With PET-OMat-S (machine-learned potential), we obtain for hexagonal-diamond germanium (+3.6% biaxial strain in the (10-10) plane) (remark: without LO-TO splitting) a highest phonon wavenumber at q = 0 (without LO–TO splitting) of 265 cm-1. In experiments on unstrained Ge (4-layer polytype, P63/mmc), the highest zone-centre phonon is 299 cm⁻¹ (powder, Raman).

With PET-OMAD-S (machine-learned potential), we obtain for a 2D form of BiGeSbTe4 (-2% biaxial strain in its plane) (remark: without LO-TO splitting) a highest phonon wavenumber at q = 0 (without LO–TO splitting) of 184 cm-1.

Calculations on cubic BYNO in Fm-3m (+1% biaxial strain in the (111) plane, other dimensions held) with PET-MAD-S 1.6+D3(BJ) (machine-learned potential) (remark: without LO-TO splitting) yield a highest phonon wavenumber at q = 0 (without LO–TO splitting) of 774 cm-1. Experimentally, unstrained Ba2YNbO6 (Fm-3m) has a highest zone-centre phonon of 806 cm⁻¹ (powder, Raman).

With GGA-PBEsol, we obtain for ScBi2FeO6 in R3 (remark: without LO-TO splitting) a highest phonon wavenumber at q = 0 (without LO–TO splitting) of 633 cm-1.

Calculations on trigonal Cd4S3Te in P3m1 (-1.2% biaxial strain in the (0001) plane) with GGA-PBEsol (remark: without LO-TO splitting) yield a highest phonon wavenumber at q = 0 (without LO–TO splitting) of 295 cm-1.

Calculations on rhombohedral B2NP in R3m (+2% biaxial strain in the (0001) plane, other dimensions held) with LDA (remark: without LO-TO splitting) yield a highest phonon wavenumber at q = 0 (without LO–TO splitting) of 985 cm-1.

Calculations on L12 Al3Li with PBE+D3 (remark: without LO-TO splitting) yield a highest phonon wavenumber at q = 0 (without LO–TO splitting) of 367 cm-1.

With Stillinger-Weber (force field), we obtain for trigonal Cd2STe in P3m1 (+3% biaxial strain in the (0001) plane) (remark: without LO-TO splitting) a highest phonon wavenumber at q = 0 (without LO–TO splitting) of 332 cm-1.

Calculations on cubic HfO2 in Fm-3m with r²SCAN (remark: without LO-TO splitting) yield a highest phonon wavenumber at q = 0 (without LO–TO splitting) of 593 cm-1. Measurements on HfO2 (P21/c) find a highest zone-centre phonon of 773 cm⁻¹ (Raman scattering).

Calculations on FePtPd3Ni3 in P-4m2 with EAM (force field) (remark: without LO-TO splitting) yield a highest phonon wavenumber at q = 0 (without LO–TO splitting) of 247 cm-1.

Calculations on L21 CuRh2Sn (+3.6% biaxial strain in the (001) plane) with GGA-PBEsol (remark: without LO-TO splitting) yield a highest phonon wavenumber at q = 0 (without LO–TO splitting) of 202 cm-1.

With PET-MAD-S 1.6 (machine-learned potential), we obtain for PtHg3Se3Te in P4/mmm (remark: without LO-TO splitting) a highest phonon wavenumber at q = 0 (without LO–TO splitting) of 171 cm-1.

Calculations on a sheet of PtSe2 (+0.5% uniaxial strain in its plane, at right angles to a shortest lattice vector) with GGA-PBEsol (remark: without LO-TO splitting) yield a highest phonon wavenumber at q = 0 (without LO–TO splitting) of 230 cm-1.

Calculations on NiSi2 in Fm-3m (-0.8% uniaxial strain along [001]) with LDA (remark: without LO-TO splitting) yield a highest phonon wavenumber at q = 0 (without LO–TO splitting) of 343 cm-1.

With PET-OMat-S (machine-learned potential), we obtain for orthorhombic AgNiV in Imm2 (remark: without LO-TO splitting) a highest phonon wavenumber at q = 0 (without LO–TO splitting) of 249 cm-1.

With CHGNet 0.3.0 (machine-learned potential), we obtain for tetragonal CaO4Sr in I422 (+3% uniaxial strain along [001], other dimensions held) (remark: without LO-TO splitting) a highest phonon wavenumber at q = 0 (without LO–TO splitting) of 812 cm-1.

Calculations on Ta3AlC in Pm-3m with GGA-PBEsol (remark: without LO-TO splitting) yield a highest phonon wavenumber at q = 0 (without LO–TO splitting) of 714 cm-1.

With LDA, we obtain for zinc-blende GeSi (+0.5% biaxial strain in the (001) plane) (remark: without LO-TO splitting) a highest phonon wavenumber at q = 0 (without LO–TO splitting) of 409 cm-1. When Si0.5Ge0.5 (diamond-type random alloy, Fd-3m) is measured, the highest zone-centre phonon is 490 cm⁻¹ (film, 300 K, Raman scattering).

Calculations on wurtzite gallium nitride with vdW-DF-C09 (remark: without LO-TO splitting) yield a highest phonon wavenumber at q = 0 (without LO–TO splitting) of 665 cm-1. Measurements on GaN (P63mc) find a highest zone-centre phonon of 692 cm⁻¹ (300 K, inelastic x-ray scattering).

With MACE-MPA-0 (machine-learned potential), we obtain for trigonal Ge5Si in P3m1 (+0.75% biaxial strain in the (11-20) plane) (remark: without LO-TO splitting) a highest phonon wavenumber at q = 0 (without LO–TO splitting) of 338 cm-1.

With GGA-PBEsol, we obtain for trigonal HgMgS3Zn in P3m1 (-1.6% biaxial strain in the (0001) plane) (remark: without LO-TO splitting) a highest phonon wavenumber at q = 0 (without LO–TO splitting) of 372 cm-1.

Calculations on orthorhombic hafnium germanate in Cmmm (+2% biaxial strain in the (001) plane, other dimensions held) with LDA (remark: without LO-TO splitting) yield a highest phonon wavenumber at q = 0 (without LO–TO splitting) of 769 cm-1.

Calculations on trigonal Se4TaW in P-3m1 with rVV10 (remark: without LO-TO splitting) yield a highest phonon wavenumber at q = 0 (without LO–TO splitting) of 279 cm-1.

Calculations on CdNiCl4 in C2/m (-2.4% uniaxial strain along [010]) with rVV10 (remark: without LO-TO splitting) yield a highest phonon wavenumber at q = 0 (without LO–TO splitting) of 244 cm-1.